Simulation summary

- 2H-SiGe (11-20) surface, d_slab = 5.9 Å, hydrogen termination: PBE valence band maximum below the vacuum level 5.09 eV
- Ge2SSe (Pmc21), sheet, 3 layers: HSE06@PBE (remark: doubtful) valence band maximum below the vacuum level 4.72 eV [observed: Ge2SSe (alloy, Pnma): ionisation energy 5.6 eV (XPS)]